Calculated properties

Q: What does HSE06@PBE give for hexagonal Cs3Cl2Br (P-6m2, no. 187)?
A: The calculated band gap is 5.48 eV.

Task: estimate the r2SCAN result for trigonal SrAl2Si2 (P-3m1, no. 164) (at a pressure of 2 GPa).
Answer: change in volume -2.913 %

Task: estimate the PBE+D3(BJ) result for trigonal Mo2S2SeTe (P3m1, no. 156).
Answer: lattice constant a 3.258 Å, lattice constant c 12.61 Å, density 6.624 g/cm³, mean distance to the nearest neighbour 2.499 Å, shortest distance from S to its first shell of neighbours 2.425 Å and longest distance from S to its first shell of neighbours 2.427 Å

Task: estimate the PBEsol result for monoclinic Nb2AsP (Pc, no. 7) ((001) in-plane biaxial strain of +1.5%).
Answer: energy relative to the unstrained cell 7.125 meV/atom and mean in-plane stress, positive in tension 4.925 GPa

Task: estimate the PBEsol result for hawleyite (cadmium monosulfide) (at a pressure of 2 GPa).
Answer: calculated smallest direct gap 1.070 eV
As measured, CdS (sphalerite, F-43m) at ambient pressure has a band gap of 2.42 eV (298 K).

Task: estimate the r2SCAN result for trigonal Mg3ZrSn2O9 (P-3m1, no. 164).
Answer: mean electron mass 0.35 m_e

Q: What does PBE+D3(BJ) give for TiS2 (P-3m1) (-3% biaxial strain in the (0001) plane) (remark: without LO-TO splitting)?
A: The top optical phonon is 406 cm-1.

Task: estimate the PBEsol result for an ultrathin sheet of Ga2SeTe2 (lattice fixed to that of Sb2SeTe2) (remark: doubtful).
Answer: work function 5.81 eV

Q: What does r2SCAN give for rhombohedral Si5Ge3Sn2 (R3m, no. 160)?
A: The calculated band gap is 0.00 eV.

Q: What does MS2 give for cubic LiNiAl2 (Fm-3m, no. 225) (at a pressure of 4 GPa)?
A: The volume is 12.1 Å³/atom.

Task: estimate the r2SCAN result for IrPtSi2 (Pmn21) (-1.5% uniaxial strain along [010]).
Answer: density of states within about 0.2 eV of the Fermi level 0.121 states/eV per atom

Q: What does PBEsol give for a sheet of C?
A: The mean in-plane Young's modulus of the sheet is 345.3 N/m.

Task: estimate the r2SCAN+rVV10 result for Ga5Al3Se8 (P3m1) (+1% biaxial strain in the (0001) plane).
Answer: mean electron mass 0.54 m_e

Task: estimate the PET-OMat-S (machine-learned potential) result for orthorhombic BaSn2S3 (Cmcm, no. 63).
Answer: volume 32.4 Å³/atom
When BaSn2S3 (P21/m) is measured, the volume is 26.70 Å³/atom (diffraction).

Q: What does LDA give for monoclinic Co2Ag3Al (P2/m, no. 10)?
A: The net moment is 0.23 μB/atom.

Q: What does GFN1-xTB (tight binding) give for trigonal Mo2SSe3 (P3m1, no. 156) (biaxially strained by +3% in the (0001) plane, cell otherwise fixed) (remark: doubtful: it relaxed to a cell whose proportions differ from the given one's by over 8%)?
A: The energy relative to the unstrained cell is 16.77 meV/atom and the mean in-plane stress, positive in tension is 4.390 GPa.

Task: estimate the PBEsol result for monoclinic LaYTa2O8 (C2, no. 5).
Answer: energy of formation -3.30 eV/atom

Q: What does PBE give for tetragonal ZrTi3O8 (P-4m2, no. 115)?
A: The energy of formation is -3.15 eV/atom.

Q: What does PBE give for tetragonal PbSnSeTe (P4/mmm, no. 123) (at a pressure of 1 GPa)?
A: The volume is 31.5 Å³/atom.

Task: estimate the PBEsol result for Ti2SiGeN4O2 (P1) (-1% biaxial strain in the (001) plane).
Answer: hole mass (harmonic mean over directions) 1.660 m_e, energy relative to the unstrained cell 1.566 meV/atom and mean in-plane stress, positive in tension -1.387 GPa

Q: What does PBEsol give for cubic ZrCoBi (F-43m, no. 216) (uniaxially strained by +1.5% along [110]) (remark: without LO-TO splitting)?
A: The top optical phonon is 224 cm-1.

Q: What does PBE give for orthorhombic rubidium hydroxide (Cmcm, no. 63) ((001) in-plane biaxial strain of -2%)?
A: The mean electron mass is 0.46 m_e.

Q: What does PBE give for tetragonal InAlP2 (P-4m2, no. 115) ((001) in-plane biaxial strain of +1%)?
A: The volume is 23.6 Å³/atom.

Task: estimate the EAM (force field) result for WMoAl10 (P312) (-1% biaxial strain in the (10-10) plane).
Answer: volume 16.8 Å³/atom